ZrMo2N3 (space group #187) was studied in PBEsol (remark: without LO-TO splitting), where its highest Γ-point phonon frequency equals 648 cm^-1.
NaRbKAs (space group #216) was studied in r²SCAN, where its mean atomic volume equals 33.7 Å³ per atom.
Within HSE06, SrTiN2 (space group #166) (cell parameters taken from SrHfN2) is found to have a theoretical electronic band gap of 0.82 eV. In experiments on unstrained SrTiN2 (P4/nmm), the band gap is 1.63 eV (polycrystal, optical absorption edge).
Within PBEsol, ordered LiGa0.5Al0.5Se2 (space group #121) is found to have an effective mass of electrons of 0.20 m_0.
YCoSi (space group P4/nmm) was studied in r²SCAN, where its total magnetic moment per atom equals 0.09 μ_B/atom.
Within PET-MAD-S 1.6 (machine-learned potential), TaIrGe (space group F-43m) (+1% biaxial strain in the (110) plane) is found to have a mean atomic volume of 18.2 Å³ per atom.
Rb2TeS2 (space group #36) was studied in PBEsol (remark: doubtful), where its mean electronic dielectric constant ε∞ equals 6.779 and its n∞ (orientational average) equals 2.604.
ordered Ge0.375Si0.625 (space group #160) (cell parameters taken from Sn3Si5) was studied in r²SCAN (remark: without LO-TO splitting), where its highest Γ-point phonon frequency equals 403 cm^-1.
chlorine (Cl) (space group #64) was studied in HSE06+D3, where its cell length a equals 6.757 Å, its b-axis lattice constant equals 4.434 Å, its c equals 8.433 Å, its mass per unit volume equals 1.864 g/cm³, its mean distance to the closest neighbouring atom equals 1.971 Å and its minimum first-shell distance around Cl equals 1.971 Å. In the lab, it shows a = 6.293, b = 4.536, c = 8.162 Å (160 K, diffraction, on the paper's own axes) and a density of 2030 kg/m³ (orthorhombic).
Within r²SCAN, Y2AlInO6 (space group P21/c) (on the lattice of Sc2AlInO6) is found to have a static relative permittivity of 14.4.
Within PET-OMat-S (machine-learned potential), copper germanium telluride (Cu2GeTe3) (space group #44) (remark: without LO-TO splitting) is found to have a highest Γ-point phonon frequency of 208 cm^-1.
W2ZnO4 (space group #227) ((111) in-plane biaxial strain of -1.5%) was studied in r²SCAN+SOC, where its theoretical electronic band gap equals 0.00 eV.
Within r²SCAN, SrTiPt2Ga (space group #119) is found to have a mean atomic volume of 20.1 Å³ per atom.
Within PBEsol, BaAg2SnS2Se2 (space group #5) ((001) in-plane biaxial strain of +2%) is found to have a ΔE vs. the undeformed cell of 3.070 meV atom⁻¹ and a mean biaxial stress (tension positive) of 0.942 GPa.
Mg2PtPd (space group #123) was studied in HSE06, where its ΔHf equals -0.93 eV/atom.
Within MACE-MPA-0 (machine-learned potential), ordered BaTe0.5SeS0.5 (space group #1) is found to have a ΔHf of -1.33 eV/atom.